Q: What does r²SCAN give for a (102)-oriented orthorhombic DyRhO3 surface?
A: The specific surface energy is 2.0 J m-2.

Q: What does r²SCAN give for Ta2CAs (P6_3/mmc)?
A: The formation energy is -0.7 eV atom⁻¹.

Q: What does r²SCAN give for a (31-1)-oriented surface of calcium titanium oxide (Ca2Ti3O8) (C2/m)?
A: The ionization potential is 6.9 eV.

Q: What does r²SCAN give for a (0001)-oriented surface of scandium magnesium titanium boride (Sc8MgTi9B36) (R-3m)?
A: The specific surface energy is 3.3 J m-2.

Task: estimate the r²SCAN result for PtSi (P4/nmm).
Answer: formation energy -0.6 eV atom⁻¹
Experimentally, PtSi (Pnma) has a formation enthalpy of -120 kJ/mol (298.15 K).

Task: estimate the r²SCAN result for europium manganese boride (EuMn2B6) (Immm).
Answer: density 6.44 g cm⁻³, energy relative to competing phases 3 meV/atom, E_coh 5.59 eV atom⁻¹ and density of states at the Fermi level 0.32 per eV per atom

Q: What does HSE give for beryllium cadmium tin phosphide (BeCdSn2P4) (I-4)?
A: The theoretical bandgap energy is 1.6 eV.

Q: What does r²SCAN give for rock-salt titanium carbide (Fm-3m)?
A: The formation energy is -1.0 eV atom⁻¹.
Measurements on TiC (Fm-3m) find a formation enthalpy of -185 kJ/mol (NaCl type, 298 K).

Q: What does RPBE give for a (121)-oriented orthorhombic NdNiO3 surface?
A: The O adsorption energy (RPBE) is 2.318 eV, the ΔE_OOH* (RPBE) is 3.56 eV and the O adsorption energy minus OOH adsorption energy (RPBE) is -1.24 eV.

Q: What does r2SCAN, quasi-harmonic to first order give for ZnCo2O4 (Fd-3m)?
A: The mean linear thermal expansion coefficient at room temperature from r2SCAN is 4.9 ppm/°C, the r2SCAN average linear TEC in the range 300–1000 K is 6.6 ppm/°C, the thermodynamic Gruneisen parameter γth at room temperature from the r2SCAN meta-GGA is 1.08 and the isochoric temperature derivative of pressure at room temperature from r2SCAN is 3.29 MPa/K.

Q: What does BEEF-vdW give for intermetallic Mg3Ir (P6_3/mmc)?
A: The density is 5.75 g cm⁻³ and the density of states at the Fermi level is 0.34 per eV per atom.

Task: estimate the r2SCAN, without spin-orbit coupling, over all directions result for BaCu2GeS4 (P3_121).
Answer: electron band mass 0.31 mₑ

Q: What does RPBE give for a (102)-oriented surface of copper mercury selenide (CuHgSe2) (I-42d) (remark: on (102), C next to Se, O to Hg and Se)?
A: The dissociative adsorption barrier of gas-phase CO2 (RPBE) is 2.661 eV, the RPBE transition-state energy for CO2 dissociation is 2.66 eV and the RPBE energy of CO2 fragments coadsorbed on neighboring sites is 2.23 eV.

Task: estimate the r²SCAN result for Sr2PtZn3 (Cm).
Answer: theoretical bandgap energy 0.0 eV

Q: What does r2SCAN+rVV10 give for the (1-11) surface of BiSb7F40 (P-1)?
A: The ionization potential is 10.8 eV.

Q: What does r²SCAN give for Ba6Sm2CoAl3O15 (Cc)?
A: The formation energy is -3.1 eV atom⁻¹.

Task: estimate the r²SCAN result for Mg4Co4Ge4H (P-42m).
Answer: volume 14 Å^3/atom

Task: estimate the G0W0 with spin-orbit coupling result for magnesium hafnate (R-3).
Answer: theoretical bandgap energy 7.6 eV

Task: estimate the HSE06, as a correction to r2SCAN result for a (001)-oriented scheelite gadolinium niobate surface.
Answer: E_vac − EC (HSE06) 2.85 eV and E_vac − E_VBM (HSE06) 8.39 eV

Q: What does the study of adsorption in HSE06 (starting from r2SCAN's structures) give for the (10-17) surface of PdAg6 (R-3m)?
A: The hydrogen adsorption energy calculated with the HSE06 hybrid functional is -0.111 eV, the CO adsorption energy (HSE06) is -1.19 eV and the HSE06 adsorption energy difference E_ads(H) − E_ads(CO) is 1.08 eV.

Q: What does the study of a defect (r2SCAN, along one configuration coordinate) give for the Bi_Sn defect in Cd2SnSiP4 (I-4)?
A: The full width at half maximum of the defect emission at room temperature is 0.25 eV and the defect Huang-Rhys factor S is 4.7.

Q: What does r²SCAN give for wurtzite-stannite Cu2HgGeS4 (Pmn2_1)?
A: The bulk modulus K is 76 GPa.

Task: estimate the r²SCAN result for the He_i defect in D88 pentatitanium trisilicide.
Answer: binding energy Eb of one inserted He atom -2.22 eV, excess volume of the cell with one added He atom over the pristine cell 4.7 Å3 and change in total magnetic moment of the cell on adding one He atom 0.00 μ_B

Task: estimate the r²SCAN result for the (33-1) surface of HfZr2O (C2/c).
Answer: specific surface energy 2.0 J m-2

Task: estimate the r2SCAN+rVV10 result for Cs2PbNb6Cl18 (R-3).
Answer: shear modulus G 14 GPa and modulus of elasticity 36 GPa

Q: What does r²SCAN give for B3 beryllium selenide?
A: The average surface energy of the equilibrium crystal shape is 0.56 J m-2, the Wulff area fraction of the main facet family is 100 %, the flatness of the crystal's equilibrium form is 1, the elongation of the crystal's equilibrium form is 1, the sphericity of the Wulff shape is 0.90 and the energy of formation for a particle 5 nanometres in size is -0.859 eV atom⁻¹.

Q: What does r2SCAN+D4 give for Ag4Ta7SbF48 (P1) (remark: the magnetic order is undecided)?
A: The net magnetic moment μ is 0.1 μB per atom.

Task: estimate the DFT-LDA result for HoTiGe (P4/nmm).
Answer: formation energy -0.7 eV atom⁻¹

Task: estimate the an optimally tuned hybrid (PBE-based) result for petedunnite (CaZnSi2O6).
Answer: tuned fraction of short-range exact exchange 34.1 % and ⟨r²⟩ − ⟨r⟩² of the Wannier function used for tuning 0.88 Å²

Q: What does HSE06+D3 give for BiSbSe3 (Pnma)?
A: The theoretical bandgap energy is 1.2 eV.

Task: estimate the r²SCAN result for intermetallic Lu6Co2In (Immm).
Answer: bulk modulus K 63 GPa

Task: estimate the r²SCAN result for a (001)-oriented surface of titanium tin oxide (Ti3SnO8) (P2/m).
Answer: specific surface energy 1.0 J m-2